[SCAN] InN, (0001)-plane biaxial strain: +2.4%: energy relative to the unstrained structure = 12.26 meV per atom, ⟨σ_∥⟩ (tension positive) = 6.098 GPa
[GGA-PBE] cubic Cl6K2Re (space group Fm-3m, cubic), at the lattice parameters of K2ReBr6: maximum local spin moment = 2.353 μ_B
[GW (G0W0@PBE)] cubic CaCl2 (space group Fm-3m, cubic), +1.12% shear deformation between [110] and [001]: calculated band-gap energy = 7.6 eV; vs experiment: unstrained CaCl2 (Pnnm): band gap = 10.5 eV (single crystal, XPS and quantum yield)
[GGA-PBEsol] Sn2Ge3C7 (space group P3m1): V/N = 13 Å^3/atom
[GGA-PBEsol] tetragonal Au4LaO8Rb (space group I-4, tetragonal), (001)-plane biaxial strain: -3.6%: relative change in the (001) interplanar spacing = 2.738 %
[r²SCAN] NaLaHfSnO6 (space group I-4): V/N = 13 Å^3/atom
[GGA-PBEsol] CsCl-type CoFe: density of states within about 0.2 eV of the Fermi energy = 0.729 states/eV per atom, average band velocity magnitude at E_F = 3.416 10⁵ m/s, spin polarization near E_F = -60.82 %, maximum local spin moment = 2.717 μ_B; vs experiment: ordered moment = 2.9 μB (for Fe)
[GGA-PBE] cubic As6Co9Sb2Zn7 (space group Fm-3m, cubic): lattice parameter a = 11.35 Å
[SCAN] FLi: G_Hill = 58.61 GPa, modulus of elasticity (Hill average) = 141.4 GPa, c11 = 147.4 GPa, c12 = 46.76 GPa, c44 = 64.87 GPa; vs experiment: shear modulus = 51.5 GPa (isotropic-solid value), Young's modulus = 91 GPa, C11 = 112 GPa (cubic, single crystal, 298 K), C12 = 46 GPa (cubic, single crystal, 298 K), C44 = 63.5 GPa (NaCl structure, single crystal, 298 K, adiabatic, ultrasonic)
[GGA-PBEsol] Sr3SbCl3 (space group Pm-3m): incompressibility = 30 GPa
[rSCAN] Fe3Co3Pt2 (space group Pmmm): calculated band-gap energy = 0.0 eV
[rigid-ion Morse (force field)] monoclinic ZrO2 (space group P21/c), +1.5% biaxial strain in the (001) plane: V/N = 12 Å^3/atom; vs experiment: unstrained ZrO2 (P21/c): volume = 11.70 Å³/atom (diffraction)
[GGA-PBE] orthorhombic AgAl8CuNi2Pt4 (space group Imm2, orthorhombic), (001)-plane biaxial strain: +3%: V/N = 14 Å^3/atom
[r2SCAN+D3(BJ)] trigonal Mo2SSe3 (space group P-3m1, trigonal), (0001)-plane biaxial strain: +0.75%: V/N = 20 Å^3/atom
[PET-MAD-S 1.6 (machine-learned potential)] CuPt-ordered In2AsSb (space group R3m): lowest optical-branch frequency at the BZ center (negative for an imaginary mode) = 38.70 cm-1
[r²SCAN] orthorhombic CHf4N3 (space group Cmmm, orthorhombic) (remark: doubtful): formation energy per atom = -1.8 eV/atom
[GGA-PBE] Ru6CN2 (space group P312), on the lattice of Ta6CN2: density of states within about 0.2 eV of the Fermi energy = 1.323 states/eV per atom
[PBE+D3(BJ)] monoclinic Ga4Se3Te (space group P2/m, monoclinic): V/N = 26 Å^3/atom
[GGA-PBE] Ga3S2Te, sheet, uniaxial ΔL/L_0 = +3% along the in-plane direction orthogonal to a shortest lattice vector: ionisation energy = 5.6 eV
[GGA-PBE] tetragonal NiSnV4 (space group P4/mcc, tetragonal): formation energy per atom = 0.2 eV/atom
[RPBE] Cd3MgS2Se2 (space group P3m1): electron effective mass m* = 0.14 m_e
[PET-OMat-S (machine-learned potential)] trigonal C2NbSi (space group P3m1, trigonal), (0001)-plane biaxial strain: -1.6%: V/N = 12 Å^3/atom
[GGA-PBEsol] L12 Au3Pt, ε_[111] = +1%, uniaxial (remark: doubtful: the k-mesh, or the interpolation on it, may be too coarse): density of states within about 0.2 eV of the Fermi energy = 0.461 states/eV per atom, average band velocity magnitude at E_F = 6.837 10⁵ m/s
[GGA-PBE] monoclinic AlGa3O6 (space group Cm, monoclinic): hole eff. mass (directional harmonic avg.) = 4.393 m_e
[LDA] monoclinic B4CoFePt2 (space group Pm, monoclinic): formation energy per atom = -0.3 eV/atom
[GGA-PBE] wurtzite BN, (0001)-plane biaxial strain: -0.75% (remark: without LO-TO splitting): top zone-centre optical mode = 1120 cm-1; vs experiment: unstrained BN (hexagonal, AA' stacking, P63/mmc): highest zone-centre phonon = 1366 cm⁻¹ (Raman spectroscopy)
[PET-OMAD-S (machine-learned potential)] rhombohedral Ga2In3N5 (space group R3m, rhombohedral): lowest optical-branch frequency at the BZ center (negative for an imaginary mode) = 54.77 cm-1
[GGA-PBE] monoclinic GaInO3 (space group C2/m, monoclinic): calculated direct band gap = 1.505 eV; vs experiment: band gap = 3.3 eV (β-Ga2O3 type, approximate)
[GGA-PBEsol] scheelite-type GeO4Zr, (110)-plane biaxial strain: +2.4%: unit-cell edge length c = 10.79 Å, density = 5.898 g cm⁻³, average distance from each atom to its closest neighbor = 1.843 Å, shortest O–neighbor distance in the first coordination shell = 1.784 Å, maximum first-shell bond length around oxygen = 1.798 Å, relative change in the (110) interplanar spacing = -2.012 %; vs experiment: unstrained GeO4Zr (scheelite, I41/a): a = 4.871, c = 10.57 Å
[PET-OMat-S (machine-learned potential)] trigonal N6Nb3Ta2V (space group P3m1, trigonal), P3m1 configuration, 10% heteroatomic pairs: V/N = 11 Å^3/atom
[PBE0@PBE] CuAu-ordered AsGa2P (space group P-4m2, tetragonal), (001)-plane biaxial strain: -4.5%: calculated direct band gap = 2.835 eV; vs experiment: GaP0.5As0.5 (alloy, F-43m): smallest direct gap = 2.04 eV (polycrystal, 1e+17 carriers per cm³, 300 K, electroreflectance)
[RPBE+D3] rhombohedral CdCl2 (space group R-3m, rhombohedral), (0001)-plane biaxial strain: +2%: energy relative to the unstrained structure = 3.249 meV per atom, ⟨σ_∥⟩ (tension positive) = 1.143 GPa